We ran PET-MAD-S 1.6 (machine-learned potential) on Nb10Pb7 in P-31m (-2.4% biaxial strain in the (0001) plane) and found that its atomic volume is 20.8 Å3/atom. We ran PET-OMat-S (machine-learned potential) on BiSbTe in #129 and found that its atomic volume is 31.4 Å3/atom. When KClF₆ in #166 is calculated with HSE, the atomic volume is 15.8 Å3/atom. We ran GGA-PBEsol on Co3Pd2Fe3 in P3m1 and found that its atomic volume is 12.0 Å3/atom. When Ti₃Nb₂C₄ in #12 (ε_biax = -2.4% in the (010) plane) is calculated with PET-OMat-S (machine-learned potential), the atomic volume is 11.4 Å3/atom. We ran GGA-PBEsol on Mn₂Ni₉Sb in #123 and found that its atomic volume is 11.4 Å3/atom. We ran GGA-PBEsol on RhCo3Ag3Pt in P-4m2 and found that its atomic volume is 13.8 Å3/atom. We ran GGA-PBEsol on K₂MoBr₅I in #107 and found that its atomic volume is 31.6 Å3/atom. When Ti₂WAl₂ in #127 is calculated with GGA-PBEsol, the atomic volume is 15.7 Å3/atom. When IrPd₂ in #139 (12 GPa) is calculated with PET-MAD-S 1.6 (machine-learned potential), the atomic volume is 13.9 Å3/atom. We ran GGA-PBEsol on Ta₂Nb₂MoP₅ in #187 (-1.5% strain applied along the [112̄0] axis) and found that its atomic volume is 15.1 Å3/atom. When FePdNi in #40 is calculated with PET-OMat-S (machine-learned potential), the atomic volume is 12.9 Å3/atom. When Sn3P4 in P-43m (+0.8% biaxial strain in the (111) plane) is calculated with r²SCAN, the atomic volume is 25.6 Å3/atom. When Zn7S3Te4 in R3m is calculated with GGA-PBEsol, the atomic volume is 24.1 Å3/atom. When Ba₂GaO₃Br in #129 (6 GPa) is calculated with r²SCAN, the atomic volume is 17.3 Å3/atom. When disodium hexafluorotitanate in #162 is calculated with MS-B86bl, the atomic volume is 13.9 Å3/atom. When Na2TiF6 (P-3m1) is measured, the volume is 13.93 Å³/atom (diffraction). We ran MACE-MPA-0 (machine-learned potential) on B-ditantalum pentoxide in #15 (-4.5% strain applied along the [100] axis) and found that its atomic volume is 12.1 Å3/atom. When unstrained Ta2O5 (Pmmm) is measured, the volume is 12.73 Å³/atom (diffraction). When fluorite-type cobalt disilicide is calculated with rSCAN, the atomic volume is 12.6 Å3/atom. Measurements on it find a volume of 12.87 Å³/atom (diffraction). We ran GGA-PBEsol on TiMnIrSn in #216 and found that its atomic volume is 14.6 Å3/atom. When Hf₂RuPdP₂ in #115 is calculated with PET-OMat-S (machine-learned potential), the atomic volume is 17.9 Å3/atom. We ran PET-OMat-S (machine-learned potential) on Co3Ni in P4/mmm and found that its atomic volume is 10.8 Å3/atom. We ran LAK on Na2TlPO4 in I-42m and found that its atomic volume is 14.5 Å3/atom. When Bi₂SbS₂ in #12 is calculated with HSE, the atomic volume is 28.7 Å3/atom. We ran EAM (force field) on PdAu₂ in #69 and found that its atomic volume is 16.2 Å3/atom.